DFT results

According to GGA-PBEsol, Pt2Al3 (P-3m1) (-1.6% biaxial strain in the (0001) plane) has a density of states within about 0.2 eV of the Fermi level of 0.169 states/eV per atom, an energy relative to the unstrained cell of 7.687 meV/atom and a mean in-plane stress, positive in tension of -4.728 GPa. According to LDA, BaCaSn₂O₆ (P4/mmm, tetragonal) ((001) plane strained biaxially by -2.4%) has a strain normal to the (001) plane of 1.417 %. At the LDA level, PbZnF₄ (Cmmm, orthorhombic) shows a formation energy of -2.4 eV/atom. At the GGA-PBE level, Ga₂Al₃As₅ (R3m, rhombohedral) shows a hole mass (harmonic mean over directions) of 0.138 m_e. According to EAM (force field), CoCu (P4/nmm, tetragonal) has a shear modulus (Hill average) of 57.01 GPa, a Young's modulus (Hill average) of 150.0 GPa, an elastic constant C11 of 242.3 GPa, an elastic constant C12 of 56.02 GPa, an elastic constant C13 of 113.9 GPa and an elastic constant C33 of 170.7 GPa. At the GGA-PBE level, a sheet of FeGa2S4 (remark: not the ground state) shows a density of states within about 0.2 eV of the Fermi level of 0.485 states/eV per atom, a spin polarisation near the Fermi level of -54.07 % and a largest spin moment on one atom of 3.307 μB. According to PET-MAD-S 1.6 (machine-learned potential), Ba2TiSnO6 (P4mm) (-1% biaxial strain in the (001) plane) has an energy relative to the unstrained cell of 2.742 meV/atom and a mean in-plane stress, positive in tension of -3.280 GPa. According to GGA-PBEsol, strontium zirconium oxide (SrZrO₃) (Amm2, orthorhombic) has a volume of 14 Å³/atom. In experiments on SrZrO3 (Pnma), the volume is 13.79 Å³/atom (diffraction). At the PET-MAD-S 1.6 (machine-learned potential) level, In₃PSb₂ (I4̄m2, tetragonal) shows a lowest optical phonon at the zone centre (negative if imaginary) of 42.92 cm⁻¹. At the MACE-MPA-0 (machine-learned potential) level, B2 WMo (Pm3̄m, cubic) shows a bulk modulus of 343 GPa. According to PBE+D3, In2AsF (P4/nmm) has a density of states within about 0.2 eV of the Fermi level of 0.298 states/eV per atom. At the LDA level, Pb₃MgS₄ (R3̄m, rhombohedral) shows a calculated smallest direct gap of 0.533 eV. According to LDA, CdSiNCl (P3m1, trigonal) has a volume of 17 Å³/atom. According to WC, an ultrathin sheet of HfZrS₄ (biaxial in-plane strain ε = +1.5%) (remark: doubtful) has an electron effective mass of 0.55 m_e. According to GGA-PBEsol, NiCu (Cmmm) has a mean Fermi velocity of 3.086 10⁵ m/s. At the HSEsol level, an ultrathin sheet of Ti₃SnS₈ shows a calculated band gap of 0.5 eV.